| formula | symmetry | system | theory | remark | result | experiment |
|---|---|---|---|---|---|---|
| monoclinic La₆SiP₂S₃ | C2/m, monoclinic | V(La)⁰ (next to 2 P, 3 S and 1 Si), cell size N_atoms = 36 | SOGGA | doubtful | average DOS within approximately ±0.4 eV of the Fermi level 0.298 states/eV per atom | - |
| orthorhombic Ba₃Sr₂Ca | Cmmm, orthorhombic | (100) face, thickness t = 13.3 Å | hybrid DFT (HSE06) | doubtful: it includes the strain energy of another functional's geometry | surface energy per unit area 0.32 J m⁻² | - |
| rhombohedral LiIrPb₂O₆ | R3, rhombohedral | - | DFT (r2SCAN) | - | a-axis lattice constant 5.587 Å; c lattice constant 13.94 Å | - |
| hexagonal Ir₃Zn | P6̄m2, hexagonal | - | DFT (r2SCAN) | - | a-axis lattice constant 2.738 Å; c lattice constant 8.696 Å | - |
| tetragonal Cr₄Rh₄Ni₅ | I4/m, tetragonal | (110) face, thickness t = 6.5 Å | PBEsol+DMFT | - | largest screened d-shell local moment in the paramagnetic phase 3.956 Bohr magnetons; largest instantaneous d-shell magnetic moment 4.114 Bohr magnetons | - |
| CaC₂-III | C2/m, monoclinic | N(C) (5-fold site), sublattice concentration 1/16 | TM | doubtful: it includes the strain energy of another functional's geometry | substitution energy -1.39 eV | - |
| monoclinic Pd₂Cu₂Sn | C2/m, monoclinic | Zn(Pd), sublattice concentration 1/12 | DFT (PBEsol) | - | average DOS within approximately ±0.4 eV of the Fermi level 0.353 states/eV per atom | - |
| MgScRhPd | - | (110) film, about 11 Å thick, with Li for the outermost Mg | HISS | - | average DOS within approximately ±0.2 eV of the Fermi level 0.367 states/eV per atom | - |
| Sc6Ru5 | Immm | - | DFT (r2SCAN) | - | volume 17.7 Å³/atom | - |
| tetragonal BaAu₂GaSi | P4/nmm, tetragonal | (100) face, thickness t = 9.1 Å | hybrid DFT (HSE06) | - | calculated Eg 0.00 eV | - |
| monoclinic Sc₂Ni₂Si | C2/c, monoclinic | (010) face, thickness t = 10.0 Å | DFT (r2SCAN) | - | electron work function 3.71 eV | - |
| Rb2NaP | P63/mmc | (10-10) surface, 18.2 Å film | DFT (r2SCAN) | - | surface energy per unit area 0.47 J m⁻² | - |
| Fe3Ni4Ga | I4/mmm | - | SevenNet-l3i5 (machine-learned potential) | - | formation energy -0.18 eV/atom | - |
| orthorhombic Hf₂BC₃ | Imm2, orthorhombic | - | MACE-MPA-0 (machine-learned potential) | doubtful: the cell and its end members may not have kept one structure | mixing energy relative to HfB₂ and HfC₂ in the P6/mmm structure -135.1 meV per atom | - |
| SnGe7Se7Te | Pmm2 | neutral Se vacancy (site 3 of 5), 32-atom cell | DFT (r2SCAN) | - | calculated energy gap between occupied and unoccupied states 0.000 eV | - |
| hexagonal TiMoB₄ | P6/mmm, hexagonal | V(B)⁰, cell size N_atoms = 24 | rVV10 | - | average DOS within approximately ±0.4 eV of the Fermi level 0.312 states/eV per atom | - |
| ScZr4Se8 | R-3m | neutral Zr vacancy (site 1 of 2), 26-atom cell | HSEsol | - | average DOS within approximately ±0.4 eV of the Fermi level 0.171 states/eV per atom | - |
| orthorhombic SrO₃ | Aea2, orthorhombic | (010) face, thickness t = 12.9 Å | optB88-vdW | doubtful: it includes the strain energy of another functional's geometry | surface energy per unit area 0.72 J m⁻² | - |
| rhombohedral Ag₂ZrCl₆ | R3̄, rhombohedral | - | DFT (PBEsol) | - | volume 24.4 Å³/atom | - |
| L12 TiPt3 | Pm-3m | Zr substituting for Pt, 16.7% Zr | PBEsol+SOC | - | average DOS within approximately ±0.4 eV of the Fermi level 0.762 states/eV per atom | - |
| trigonal LiRaFeF₆ | P312, trigonal | (112̄0) face, thickness t = 8.0 Å | hybrid DFT (HSE06) | - | calculated Eg 4.79 eV | - |
| AlBN2 | P-4m2 | (100) surface, 7.0 Å film | HSE12s | - | calculated Eg 3.57 eV | - |
| trigonal Ti₃TaGa₂C₂ | P3m1, trigonal | (112̄0) face, thickness t = 6.1 Å | DFT (PBEsol) | - | average DOS within approximately ±0.2 eV of the Fermi level 0.661 states/eV per atom | - |
| rhombohedral YBr₃ | R3̄, rhombohedral | free-standing 2D crystal, 1-layer-thick film | r2SCAN+D3(BJ) | - | EA 3.30 eV | - |
| monoclinic Cd₅ZnS₃Se₃ | Pm, monoclinic | Cdᵢ⁰, 24-atom cell, chemical potentials of the pure elements | SG4 | - | formation energy 2.36 eV | - |
| monoclinic Zn₂SeTe | Cm, monoclinic | - | r2SCANh | - | calculated largest gap near EF 2.057 eV; calculated energy gap between occupied and unoccupied states 2.057 eV | ZnSe0.5Te0.5 (alloy, F-43m): band gap = 2.3 eV |
| tetragonal YRuPdSi₂ | I4̄m2, tetragonal | Pb(Si), sublattice concentration 1/10 | SCAN+rVV10 | - | average DOS within approximately ±0.4 eV of the Fermi level 0.416 states/eV per atom | - |
| Fe3PtNi2 | P4/mmm | (110) surface, 7.3 Å film | DFT (r2SCAN) | - | average DOS within approximately ±0.2 eV of the Fermi level 0.823 states/eV per atom; highest spin magnetic moment among all atomic sites 3.319 Bohr magnetons | - |
| delafossite CuGaO₂ | R3̄m, rhombohedral | Na(Ga), 14.3% Na doping | DFT (r2SCAN) | - | calculated largest gap near EF 1.441 eV; calculated energy gap between occupied and unoccupied states 0.000 eV | undoped CuGaO2 (R-3m): band gap = 2.55 eV (powder, optical absorption) |
| Hf₂SnSe₆ | - | Pb(Sn) in a sheet, sublattice concentration 1/4 | r2SCAN+rVV10 | - | ionisation energy 6.18 eV | - |
| monoclinic TiNb₂Ru₆Al₃ | C2/m, monoclinic | Cd(Al) (site 2 of 2), sublattice concentration 1/6 | DFT (r2SCAN) | - | average DOS within approximately ±0.4 eV of the Fermi level 0.564 states/eV per atom | - |
| CaLaPd2As2 | P-3m1 | (11-20) surface, 4.3 Å film | DFT (PBEsol) | - | electron work function 4.11 eV | - |